Simulation summary

Formula  Symmetry  System  Functional  Remark  Result  experimental value
InGa5Te6  Cm, #8  -  r2SCAN+D3(BJ)  -  cell length a 17.74 Å; lattice constant b 4.121 Å; cell length c 10.70 Å; crystallographic density D_x 5.420 g/cm3; average nearest-neighbor distance ⟨d_NN⟩ 2.576 Å; ∠(a, c) of the conventional cell 105.7 degrees  -
WTe2  R3m  -  GLLB-SC  -  calculated E_g (direct) 1.348 eV  -
In5GaP6  P-4m2  neutral Ga-on-In antisite (site 3 of 3), 24-atom cell, from the pure elements  DFT (r2SCAN)  doubtful: it includes the strain energy of another functional's geometry  E_f -0.24 eV  -
cotunnite-type lead(II) fluoride (001)  -  slab thickness = 3.8 Å  DFT-LDA  doubtful: it includes the strain energy of another functional's geometry  surface energy γ 0.48 J/m^2  -
cubic calcium ruthenium trioxide  -  -  MACE-MPA-0 (machine-learned potential)  -  cell volume per atom 12.2 Å³/atom  CaRuO3 (Pnma): volume 11.29 Å³/atom (diffraction)
GeSb2STe3  R3m  -  r2SCAN+rVV10  -  formation energy from the elements -0.15 eV atom⁻¹  -
PtPd3Ni2Si3 (010)  Amm2, #38  slab thickness = 21.1 Å  DFT-LDA  -  density of states within about 0.2 eV of the Fermi energy 0.260 states/eV per atom  -
HfZrTiN3  P3m1  neutral N vacancy (next to 3 Hf and 3 Zr), 24-atom cell, from the pure elements  DFT (PBE)  doubtful: it includes the strain energy of another functional's geometry  E_f 3.49 eV  -
MnFePdSi  -  (110) slab, thickness of about 8 Å, with substitution of the outermost Fe by Cr  DFT (r2SCAN)  -  WF 4.45 eV  -
NbW2MoS8  P3m1  neutral W vacancy (site 1 of 2), 36-atom cell  GFN1-xTB (tight binding)  -  density of states within about 0.4 eV of the Fermi energy 0.279 states/eV per atom  -
In2AlSb2As  P3m1  Cd substituting for In (next to 3 As and 1 Sb), 25% Cd  hybrid DFT (HSE06)  -  calculated electronic gap between occupied and empty levels 0.000 eV  -
LaFeSi (100)  P4/nmm, #129  slab thickness = 8.1 Å  DFT (PBEsol)  -  average nearest-neighbor distance ⟨d_NN⟩ 2.431 Å; geometric slab thickness excluding atomic radii 6.560 Å; minimum atomic pair distance r_min 2.253 Å  -
lithium aluminum disulfide  P3m1, #156  -  HSE06@PBE  -  calculated E_g (direct) 2.627 eV  -
cesium bisulfate  P21/c, #14  -  DFT (PBE)  doubtful: it includes the strain energy of another functional's geometry  formation energy from the elements -1.55 eV atom⁻¹  formation enthalpy -274 kcal/mol, or -1.697 eV/atom (298 K)
Sr2PdO3  Immm  (010) surface, 7.9 Å film  hybrid DFT (HSE06)  -  calculated E_gap 1.53 eV  -
Sn3S2Se3Te  Cm, #8  -  optB88-vdW  -  cell volume per atom 27.6 Å³/atom  -